Within rev-vdW-DF2, iodine substituting for selenium (next to 3 Sn) in ordered Sn0.5Ge0.5Se (Pmn2_1, #31) (1 of 16 replaced) is found to have a lattice parameter along the a axis of 4.023 angstrom, a unit-cell parameter b of 11.55 angstrom, a unit cell dimension c of 4.410 angstrom, an average distance from the dopant site to its 3 nearest neighbors of 3.171 angstrom and a lattice volume change on a per-atom basis of 0.775 %.
Zinc substituting for indium (next to 1 As and 3 P) in ordered In0.5Ga0.5P0.5As0.5 (Cm, #8) (1 of 9 replaced) was studied in PBE, where its lattice parameter along the a axis equals 13.63 angstrom, its unit-cell parameter b equals 4.085 angstrom, its unit cell dimension c equals 11.71 angstrom, its average distance from the dopant site to its 4 nearest neighbors equals 2.411 angstrom and its lattice volume change on a per-atom basis equals -1.611 %.
Within PBE, ZnCd2S2Se (P3m1, #156) is found to have a lattice parameter along the a axis of 4.137 angstrom and a unit cell dimension c of 10.15 angstrom.
Within r²SCAN+D3(BJ), W2SSe3 (Pmn21) is found to have a lattice parameter along the a axis of 3.266 angstrom, a unit-cell parameter b of 5.653 angstrom, a unit cell dimension c of 12.94 angstrom, a volumetric mass density of 8.852 g/cm3, an average distance from each atom to its closest neighbor of 2.467 angstrom and a mean interlayer d-spacing of 6.468 angstrom.
Vanadium substituting for molybdenum in ordered W0.5Mo0.5S2 (P-6m2, #187) (11.1% V doping) was studied in PBE+D3(BJ), where its lattice parameter along the a axis equals 3.154 angstrom, its unit cell dimension c equals 12.00 angstrom, its average distance from the dopant site to its 6 nearest neighbors equals 2.344 angstrom and its lattice volume change on a per-atom basis equals -0.659 %.
Within r²SCAN+D3(BJ), bismuth substituting for sulfur (site 1 of 4) in niobium molybdenum sulfide NbMoS4 (Cm, #8) (1 of 24 replaced) is found to have a lattice parameter along the a axis of 12.46 angstrom, a unit-cell parameter b of 3.255 angstrom, a unit cell dimension c of 5.621 angstrom, an average distance from the dopant site to its 3 nearest neighbors of 2.990 angstrom and a lattice volume change on a per-atom basis of 1.493 %.
Zinc substituting for indium (site 3 of 3) in In6AsSb5 (P-4m2, #115) (1 of 12 replaced) was studied in PBE, where its lattice parameter along the a axis equals 4.588 angstrom, its unit cell dimension c equals 19.74 angstrom, its average distance from the dopant site to its 4 nearest neighbors equals 2.689 angstrom and its lattice volume change on a per-atom basis equals -1.921 %.
Within LDA, bismuth substituting for tin in ordered Sn0.125Ge0.875 (Pmm2, #25) (1 of 4 replaced) is found to have a lattice parameter along the a axis of 4.072 angstrom, a unit-cell parameter b of 13.29 angstrom, a unit cell dimension c of 7.072 angstrom, an average distance from the dopant site to its 4 nearest neighbors of 2.694 angstrom and a lattice volume change on a per-atom basis of 1.239 %.
Silver substituting for cadmium (site 3 of 6) in Cd6S5Se (P3m1, #156) (4.17% Ag doping) was studied in PBEsol, where its lattice parameter along the a axis equals 4.141 angstrom, its unit cell dimension c equals 20.38 angstrom, its average distance from the dopant site to its 4 nearest neighbors equals 2.506 angstrom and its lattice volume change on a per-atom basis equals -0.517 %.
Within PBEsol, aluminum substituting for silicon (site 2 of 2) in titanium orthosilicate (TiSiO4) (P2, #3) (1 of 6 replaced) is found to have a lattice parameter along the a axis of 5.893 angstrom, a unit-cell parameter b of 5.365 angstrom, a unit cell dimension c of 9.406 angstrom, an average distance from the dopant site to its 4 nearest neighbors of 1.748 angstrom and a lattice volume change on a per-atom basis of 3.673 %.
cubic BaF2 (Fm-3m) was studied in PBE, where its lattice parameter along the a axis equals 6.269 angstrom, its volumetric mass density equals 4.727 g/cm3, its average distance from each atom to its closest neighbor equals 2.715 angstrom and its separation of the closest pair of atoms equals 2.715 angstrom. In experiments on BaF2 (Fm-3m), a = 6.2 Å (298 K) and the density is 4.887 g/cm³.
Within r2SCAN, Pb4TeSe3 (C2/m) is found to have a lattice parameter along the a axis of 7.676 angstrom, a unit-cell parameter b of 4.432 angstrom, a unit cell dimension c of 14.69 angstrom, a volumetric mass density of 8.052 g/cm3, an average distance from each atom to its closest neighbor of 3.115 angstrom and an average distance from Te to its 6 nearest neighbors of 3.236 angstrom.
ordered HfS0.5SeTe0.5 (P3m1, #156) was studied in PBE+D3(BJ), where its lattice parameter along the a axis equals 3.623 angstrom and its unit cell dimension c equals 12.70 angstrom.
Within PBE+D3(BJ), GeSSe (P3m1) is found to have a lattice parameter along the a axis of 3.508 angstrom, a unit cell dimension c of 5.821 angstrom, a volumetric mass density of 4.915 g/cm3, an average distance from each atom to its closest neighbor of 2.479 angstrom and a mean interlayer d-spacing of 5.821 angstrom. Experiment gives GeSSe (β) a density of 3.6 g/cm³ (phase obtained by shock compression).
Within PBE, gallium substituting for silicon in ordered PtGe0.5Si0.5 (Pmc2_1, #26) (1 of 8 replaced) is found to have a lattice parameter along the a axis of 3.701 angstrom, a unit-cell parameter b of 6.107 angstrom, a unit cell dimension c of 5.731 angstrom, an average distance from the dopant site to its 8 nearest neighbors of 2.741 angstrom and a lattice volume change on a per-atom basis of 0.149 %.
Within PBEsol, ordered Hf0.6Zr0.4N (R-3m, #166) is found to have a lattice parameter along the a axis of 3.196 angstrom and a unit cell dimension c of 39.22 angstrom.
CsCl-type ruthenium monoaluminide was studied in PBEsol, where its lattice parameter along the a axis equals 2.976 angstrom, its volumetric mass density equals 8.065 g/cm3, its average distance from each atom to its closest neighbor equals 2.578 angstrom and its average distance from Ru to its 8 nearest neighbors equals 2.578 angstrom. As measured, it has a = 2.992 Å (diffraction) and a density of 7.95 g/cm³ (B2).
the indium gallium arsenide In2GaAs3 (P3m1, #156) was studied in PBE, where its lattice parameter along the a axis equals 4.272 angstrom and its unit cell dimension c equals 10.48 angstrom.
ordered GeS0.25Te0.75 (Pm, #6) was studied in PBEsol, where its lattice parameter along the a axis equals 4.209 angstrom, its unit-cell parameter b equals 4.063 angstrom, its unit cell dimension c equals 11.66 angstrom and its β angle of the conventional unit cell equals 92.25 degrees.
Within r2SCAN, bromine substituting for tellurium (site 5 of 5) in ordered Mg0.2Zn0.8Te (Cm, #8) (1 of 15 replaced) is found to have a lattice parameter along the a axis of 7.625 angstrom, a unit-cell parameter b of 4.397 angstrom, a unit cell dimension c of 17.97 angstrom, an average distance from the dopant site to its 4 nearest neighbors of 2.788 angstrom and a lattice volume change on a per-atom basis of 0.889 %.
Within r²SCAN+D3(BJ), P substituting for Se in 1T-PtSe2 (P-3m1) (5.56% P) is found to have a lattice parameter along the a axis of 3.737 angstrom, a unit cell dimension c of 5.068 angstrom, an average distance from the dopant site to its 3 nearest neighbors of 2.399 angstrom and a lattice volume change on a per-atom basis of -2.420 %.
Within PBE, Pd3Li3Al2 intermetallic (Pmm2, #25) is found to have a lattice parameter along the a axis of 4.256 angstrom, a unit-cell parameter b of 5.660 angstrom and a unit cell dimension c of 4.774 angstrom.
Ta3CN2 (R32, #155) was studied in r2SCAN, where its lattice parameter along the a axis equals 5.147 angstrom and its unit cell dimension c equals 8.613 angstrom.
TiWAs2 (Imm2) (under +1% of biaxial strain in the (010) plane ({100} on the underlying tetragonal axes)) was studied in PBEsol, where its lattice parameter along the a axis equals 3.359 angstrom, its unit-cell parameter b equals 3.362 angstrom and its unit cell dimension c equals 11.51 angstrom.
Chlorine substituting for sulfur (site 1 of 2) in ordered ZnS0.5Se0.25Te0.25 (Pmm2, #25) (biaxial ε∥ = -3% on (010) ≡ {100}_tet, 12.5% Cl) was studied in PBEsol, where its lattice parameter along the a axis equals 3.861 angstrom, its unit-cell parameter b equals 4.162 angstrom, its unit cell dimension c equals 10.79 angstrom, its average distance from the dopant site to its 4 nearest neighbors equals 2.562 angstrom and its lattice volume change on a per-atom basis equals 2.031 %.
Within PBE+D3(BJ), the hafnium zirconium sulfide Hf2ZrS6 (P-3m1, #164) is found to have a lattice parameter along the a axis of 3.611 angstrom and a unit cell dimension c of 17.23 angstrom.
Within LDA, ordered Zr0.5Ti0.5O2 (Pc, #7) is found to have a lattice parameter along the a axis of 4.904 angstrom, a unit-cell parameter b of 4.908 angstrom, a unit cell dimension c of 5.284 angstrom, a volumetric mass density of 5.336 g/cm3, an average distance from each atom to its closest neighbor of 1.896 angstrom and a β angle of the conventional unit cell of 96.41 degrees. In experiments on Zr0.5Ti0.5O2 (orthorhombic, Pbcn), the density is 5.06 g/cm³.
Within PBE, iron substituting for titanium in barium lead titanium oxide BaPbTi2O6 (Imm2, #44) (25% Fe doping) is found to have a lattice parameter along the a axis of 5.783 angstrom, a unit-cell parameter b of 7.759 angstrom, a unit cell dimension c of 5.892 angstrom, an average distance from the dopant site to its 4 nearest neighbors of 1.865 angstrom and a lattice volume change on a per-atom basis of -0.406 %.
Sn substituting for Al (site 3 of 4) in Al4TeSeS2 (P3m1) (1 in 16) was studied in PBE+D3(BJ), where its lattice parameter along the a axis equals 3.723 angstrom, its unit cell dimension c equals 16.13 angstrom, its average distance from the dopant site to its 4 nearest neighbors equals 2.759 angstrom and its lattice volume change on a per-atom basis equals -0.338 %.
Within PBE, NbSiC2 (P6_3mc, #186) is found to have a lattice parameter along the a axis of 3.207 angstrom and a unit cell dimension c of 11.13 angstrom.
Molybdenum substituting for tungsten in TiWRh2 intermetallic (P4/mmm, #123) (25% Mo doping) was studied in r2SCAN, where its lattice parameter along the a axis equals 2.801 angstrom, its unit cell dimension c equals 7.484 angstrom, its average distance from the dopant site to its 12 nearest neighbors equals 2.759 angstrom and its lattice volume change on a per-atom basis equals -0.223 %.
Within PBE, a 2D sheet of diarsenic triselenide (As2Se3) is found to have a lattice parameter along the a axis of 4.496 angstrom, a unit-cell parameter b of 12.08 angstrom, an average distance from each atom to its closest neighbor of 2.422 angstrom, a z_max − z_min of the atomic positions of 2.914 angstrom and an average distance from Se to its 2 nearest neighbors of 2.445 angstrom.